Simulation summary

| formula | symmetry | system | method | remark | result | measured |
|---|---|---|---|---|---|---|
| cobalt distannide (CoSn$_{2}$) | Fm$\bar{3}$m | under biaxial strain of +1% in the (001) plane | hybrid DFT (HSE06) | - | lowest zone-center optical phonon frequency (negative if imaginary) 141.5 1/cm | - |
| hafnium scandium manganese germanide (Hf$_{2}$ScMn$_{3}$Ge$_{3}$) | Amm2 | - | optB88-vdW | - | magnetic moment per atom 0.8 μB/atom | - |
| PbCO2Cl | C2/m | - | MACE-MPA-0 (machine-learned potential) | - | V/N 18 Å3/atom | - |
| tungsten aluminum silicide (W$_{6}$AlSi) | Pm$\bar{3}$ | - | DFT (PBEsol) | - | formation energy per atom -0.1 eV per atom | - |
| V$_{3}$C$_{2}$N | Immm | under biaxial strain of +0.5% in the (001) plane | GFN1-xTB (tight binding) | - | lowest zone-center optical phonon frequency (negative if imaginary) 164.2 1/cm | - |
| intermetallic CaZnSn | C2/m | - | hybrid DFT (HSE06) | - | electronic density of states near the Fermi level (within about 0.2 eV) 0.254 states/eV per atom | - |
| wurtzite cadmium monosulfide | - | [1$\bar{1}$00] axis strained uniaxially by -2.25% | hybrid DFT (HSE06) | - | lattice constant a 4.111 angstrom; c lattice constant 6.808 angstrom; D$_{calc}$ 4.738 g/cm3; ⟨d$_{NN}$⟩ 2.538 angstrom; distance from sulfur to the closest atom in its first coordination shell 2.538 angstrom; distance from sulfur to the furthest atom in its first coordination sphere 2.550 angstrom | unstrained CdS (P63mc): density = 4.82 g/cm³ (300 K); unstrained CdS (hexagonal, P63mc): a = 4.136, c = 6.713 Å |
| yttrium gallium silicide (Y$_{2}$GaSi$_{2}$) | P4/mbm | - | DFT-LDA | - | V/N 19 Å3/atom | - |
| magnesium cadmium fluoride (MgCd$_{2}$F$_{6}$) | P$\bar{3}$1m | - | rMS-RPBEl | - | formation energy per atom -2.4 eV per atom | - |
| B1 magnesium monoxide | - | [001] axis strained uniaxially by +2% | optPBE-vdW | - | V/N 10 Å3/atom | unstrained MgO (Fm-3m): volume = 9.34 Å³/atom (diffraction) |
| palladium indium antimonide (PdInSb) | P3m1 | - | WC | doubtful: it includes the strain energy of another functional's geometry | formation energy per atom -0.2 eV per atom | - |
| Lu$_{2}$S$_{2}$BrI | Pmm2 | - | PET-OMat-S+D3(BJ) (machine-learned potential) | - | lowest zone-center optical phonon frequency (negative if imaginary) 41.69 1/cm | - |
| ordered Mg$_{0.375}$Zn$_{0.625}$O | P3m1 | - | DFT (r2SCAN) | - | formation energy per atom -2.1 eV per atom | - |
| Be$_{3}$Zn$_{5}$S$_{7}$Se | P3m1 | - | DFT (PBEsol) | - | incompressibility 82 GPa | - |
| hafnium indium nitride (Hf$_{3}$InN$_{4}$) | Pm$\bar{3}$m | - | MACE-MPA-0 (machine-learned potential) | - | formation energy per atom -1.2 eV per atom | - |
| strontium magnesium sulfide (SrMgS$_{2}$) | P4/mmm | - | DFT (PBEsol) | - | single-crystal elastic constant C13 24.48 GPa; single-crystal elastic constant C33 136.0 GPa; single-crystal elastic constant C44 30.46 GPa; ν$_{H}$ 0.238; longitudinal sound velocity v$_{l}$ (polycrystalline) 5.930 km s⁻¹; isotropic aggregate V$_{S}$ 3.476 km s⁻¹ | - |
| intermetallic InAuNiSn | P3m1 | under biaxial strain of +1.5% in the (11$\bar{2}$0) plane | PET-OMat-S (machine-learned potential) | - | strain energy 3.226 meV atom⁻¹; avg. in-plane stress (+ = tension) 1.653 GPa | - |
| intermetallic PtAu$_{2}$In | I$\bar{4}$m2 | - | SevenNet-0 (machine-learned potential) | - | lowest zone-center optical phonon frequency (negative if imaginary) 50.29 1/cm | - |
| cesium hexabromotungstate(V) (CsWBr$_{6}$) | R$\bar{3}$m | - | SevenNet-l3i5 (machine-learned potential) | - | lowest zone-center optical phonon frequency (negative if imaginary) 15.44 1/cm | - |
| GaScIn2N4 | Cm | - | hybrid DFT (HSE06) | - | formation energy per atom -0.3 eV per atom | - |
| LaCo$_{2}$SiAs | I4mm | - | hybrid DFT (HSE06) | doubtful: the cell isn't fully relaxed | electronic density of states near the Fermi level (within about 0.2 eV) 0.417 states/eV per atom; spin polarization around the Fermi energy -39.68 %; highest spin moment of any atom 1.636 Bohr magnetons | - |
| MgCdSSe | Pmc2$_{1}$ | - | r2SCAN+D3(BJ) | - | V/N 25 Å3/atom | - |
| Cu$_{2}$CdTiS$_{2}$Se$_{2}$ | C2 | - | PET-OMAD-S (machine-learned potential) | - | arithmetic mean of the Voigt and Reuss shear moduli 14.72 GPa; Hill Young's modulus E$_{H}$ 41.38 GPa; ν$_{H}$ 0.405; longitudinal sound velocity v$_{l}$ (polycrystalline) 4.284 km s⁻¹; isotropic aggregate V$_{S}$ 1.711 km s⁻¹; Debye temperature Θ$_{D}$ from the average sound velocity 209.1 K | - |
| K$_{2}$SbO$_{3}$F | I4mm | - | PBEsol+D3 | - | formation energy per atom -2.0 eV per atom | - |
| D022 TaNi$_{3}$ | I4/mmm | under biaxial strain of -1.2% in the (001) plane | hybrid DFT (HSE06) | - | computed energy gap 0.0 eV | - |
| KMg2Cd2As3 | R-3m | - | DFT (PBEsol) | - | single-crystal elastic constant C44 20.08 GPa; ν$_{H}$ 0.238; longitudinal sound velocity v$_{l}$ (polycrystalline) 3.993 km s⁻¹; isotropic aggregate V$_{S}$ 2.341 km s⁻¹; Debye temperature Θ$_{D}$ from the average sound velocity 263.7 K | - |
| CdZn2S3 | Imm2 | - | DFT (r2SCAN) | - | formation energy per atom -0.9 eV per atom | - |
| ordered Mg$_{0.25}$Zn$_{0.75}$S | Amm2 | - | optB88-vdW | - | computed minimum direct energy gap 2.225 eV | Mg0.25Zn0.75S (alloy, P63mc): band gap = 3.95 eV (film, 300 K, optical transmission) |
| erbium bismuth telluride (Er$_{2}$BiTe) | R$\bar{3}$m | - | hybrid DFT (HSE06) | - | electronic density of states near the Fermi level (within about 0.2 eV) 0.392 states/eV per atom; spin polarization around the Fermi energy -9.03 %; highest spin moment of any atom 3.017 Bohr magnetons | - |
| stannite Cu2CdSnSe4 | I-42m | - | DFT-LDA | - | V/N 23 Å3/atom | volume = 24.26 Å³/atom (diffraction) |
| intermetallic Nb$_{2}$Zn | I4/mcm | - | DFT (r2SCAN) | - | computed energy gap 0.0 eV | - |
| strontium titanium trioxide (SrTiO$_{3}$) | R$\bar{3}$ | under biaxial strain of +3% in the (10$\bar{1}$0) plane | rigid-ion Morse (force field) | - | strain energy 15.89 meV atom⁻¹; avg. in-plane stress (+ = tension) 5.906 GPa | - |